Within r2SCAN+U+rVV10, sarcopside-type Ni₃P₂O₈ is found to have a volume of 10.5 Å³/atom. Measurements on Ni3P2O8 (P21/c) find a volume of 10.65 Å³/atom (diffraction).

Within r2SCAN+U, by a search for non-collinear orders, Mo₂CaO₄ in Fd-3m is found to have a net moment with spins free to turn of 0.00 μB per formula unit.

ZnCd₂Se₂S in Cmc2₁ was studied in r2SCAN+rVV10, where its density equals 5.31 g/cm³, its energy above competing phases equals 22 meV/atom and its cohesive energy equals 2.91 eV/atom.

Within DFT (r2SCAN), a (212)-oriented surface of Fe₁₃Ge₂ in P-1 is found to have a work function of 4.67 eV.

Within diffusion Monte Carlo on cohesion (with LDA's fixed nodes), MgSrBaTeO₆ in F-43m is found to have a cohesive energy by diffusion Monte Carlo of 4.79 eV per atom.

Within PBEsol+DMFT at 600 K with no U on the anions, ilmenite-type MnGeO3 in R-3 (double counting: following, bands: pbesol, kelvin: 600) is found to have a magnetic ions' share of the states at the poorer edge of the gap by DMFT, taken as 0 if there is no gap or a wide band sets it of 0.00 %.

Y₂CaO₄ in Pnma was studied in HSE06 with spin-orbit coupling, where its excess of the least direct gap over the band gap by HSE06 with spin-orbit coupling equals 0.00 eV and its narrowing of HSE06's band gap by spin-orbit coupling equals 0.00 eV.

A (010)-oriented surface of orthorhombic ZrCaO₃ in Pnma was studied in DFT (r2SCAN), where its surface energy equals 1.30 J/m2.

Within DFT (r2SCAN), the (010) surface of monoclinic Ga2S3 in Cc is found to have an ionization energy of 6.32 eV.

Within DFT (r2SCAN), a (11-20)-oriented surface of Zn₂SeS in R3m is found to have a surface energy of 0.45 J/m2.

Within DFT (r2SCAN), GaZnY in P6₃/mmc is found to have an energy of formation of -0.66 eV/atom.

Within DFT (r2SCAN), Na3SbO4 in P2/c is found to have a net moment of 0.00 μB/atom.

Within r2SCAN+rVV10, InScSe₂ in R-3m is found to have a shear modulus of 28 GPa and a Young's modulus of 71 GPa.

GaMg₂SbN₄ in Pmn2₁ was studied in AFQMC on cohesion (against r2SCAN), where its correction by AFQMC to the cohesive energy equals 0.04 eV per atom.

MnSnP₂O₈ in P2₁/m was studied in r2SCAN+U, where its volume equals 12.4 Å³/atom.

Within derived from r2SCAN and from diffusion Monte Carlo on cohesion (with LDA's fixed nodes), Ba2SeO5 in Pnma is found to have a cohesive energy per volume by diffusion Monte Carlo of 0.291 eV/Å³.